Simulation summary

Task: estimate the PBEsol result for BaRu3Ni2 (space group No. 191).
Answer: average volume per atom 16.2 Å3/atom

Q: What does PBEsol give for Nb7Ru (space group No. 229)?
A: The average volume per atom is 16.9 Å3/atom.

Task: estimate the PBEsol+D3(BJ) result for Pu2Au2In (space group P4/mbm) (remark: not the ground state).
Answer: average volume per atom 22.2 Å3/atom

As measured, unstrained C4S6 (P21/c) has a volume of 19.03 Å³/atom (293 K, diffraction).
Task: estimate the HSE06+D3 result for C4S6 (space group P21/c) (-2% biaxial strain in the (010) plane).
Answer: average volume per atom 20.3 Å3/atom

Q: What does PET-OMAD-S (machine-learned potential) give for Ag2CdSiSe2Te2 (space group Fmm2) (+1% biaxial strain in the (001) plane)?
A: The average volume per atom is 27.9 Å3/atom.

Task: estimate the r2SCAN+D3(BJ) result for TeS2 (space group No. 19).
Answer: average volume per atom 27.8 Å3/atom

In experiments on unstrained BaSi2 (P-3m1), the volume is 25.20 Å³/atom (diffraction).
Q: What does vdW-DF-C09 give for trigonal BaSi2 (under uniaxial strain of -1.6% in the [11-20] direction)?
A: The average volume per atom is 24.9 Å3/atom.

Task: estimate the PET-OMat-S (machine-learned potential) result for NiSbSn (space group No. 166).
Answer: average volume per atom 21.3 Å3/atom

Q: What does PET-MAD-S 1.6 (machine-learned potential) give for Sc5InN6 (space group P4/mmm) (-2% biaxial strain in the (001) plane)?
A: The average volume per atom is 11.2 Å3/atom.

Task: estimate the r2SCAN result for HgIn4P4Te (space group No. 160).
Answer: average volume per atom 27.4 Å3/atom

Q: What does PBEsol give for V6OsCo (space group Pm-3)?
A: The average volume per atom is 12.7 Å3/atom.

Q: What does r2SCAN give for Hg2SiSe4 (space group No. 121)?
A: The average volume per atom is 28.3 Å3/atom.

Task: estimate the PBEsol+D3 result for SnZnSe2 (space group P3m1).
Answer: average volume per atom 26.6 Å3/atom

Q: What does SevenNet-0 (machine-learned potential) give for VWZn (space group No. 156) (biaxially strained by +2% in the (11-20) plane)?
A: The average volume per atom is 14.9 Å3/atom.

Task: estimate the PBEsol result for In3Al3P2As4 (space group P3m1) (+0.75% biaxial strain in the (0001) plane).
Answer: average volume per atom 24.8 Å3/atom

As measured, SeO3 (P-421c) has a volume of 15.32 Å³/atom (diffraction).
Task: estimate the r2SCAN+D3(BJ) result for SeO3 (space group No. 40).
Answer: average volume per atom 14.3 Å3/atom

Q: What does r2SCAN give for CrCo2PdN (space group P4/mmm) (+2.4% uniaxial strain along [001])?
A: The average volume per atom is 11.5 Å3/atom.

Experiment gives NbRh (P4/mmm) a volume of 15.38 Å³/atom (diffraction).
Q: What does PET-MAD-S 1.6 (machine-learned potential) give for NbRh (space group No. 123)?
A: The average volume per atom is 15.7 Å3/atom.

Task: estimate the r2SCAN+rVV10 result for ScTl3C3 (space group No. 194).
Answer: average volume per atom 16.8 Å3/atom

Task: estimate the r2SCAN result for Mg2Zn3SSe4 (space group R3m) (-3% biaxial strain in the (10-10) plane).
Answer: average volume per atom 22.6 Å3/atom

Task: estimate the PBEsol result for MnFe3PdNi5 (space group No. 25).
Answer: average volume per atom 11.3 Å3/atom

Task: estimate the PBEsol result for BaScCuS3 (space group No. 63).
Answer: average volume per atom 20.7 Å3/atom

Q: What does SevenNet-0 (machine-learned potential) give for LiOsAs2O6 (space group No. 146)?
A: The average volume per atom is 13.2 Å3/atom.

Task: estimate the PET-OMat-S (machine-learned potential) result for L21 Co2FeAl.
Answer: average volume per atom 11.5 Å3/atom

Q: What does r2SCAN give for NbWCN (space group No. 6) (biaxially strained by -1% in the (001) plane)?
A: The average volume per atom is 12.7 Å3/atom.

Q: What does r2SCAN+rVV10 give for MnNiAl2 (space group No. 123)?
A: The average volume per atom is 12.6 Å3/atom.

Task: estimate the PET-OMAD-S (machine-learned potential) result for HfTiCSi (space group Pm) (+2% biaxial strain in the (100) plane).
Answer: average volume per atom 14.2 Å3/atom

Task: estimate the PBEsol result for Pt4Te (space group P-421c).
Answer: average volume per atom 17.0 Å3/atom

Q: What does r2SCAN give for YCu2Sn2 (space group No. 129) (biaxially strained by -2% in the (001) plane)?
A: The average volume per atom is 19.9 Å3/atom.

As measured, unstrained Bi4Se3 (R-3m) has a volume of 30.08 Å³/atom (diffraction).
Q: What does r2SCAN+D3(BJ) give for laitakarite (Bi4Se3) (under uniaxial strain of -2.4% in the [0001] direction)?
A: The average volume per atom is 30.3 Å3/atom.

Q: What does SevenNet-0 (machine-learned potential) give for Nb2WHfO8 (space group Cmmm) (remark: doubtful: it relaxed to a cell whose proportions differ from the given one's by over 8%)?
A: The average volume per atom is 12.6 Å3/atom.

Q: What does PET-OMat-S (machine-learned potential) give for Ga3AlBAs5 (space group No. 160)?
A: The average volume per atom is 21.8 Å3/atom.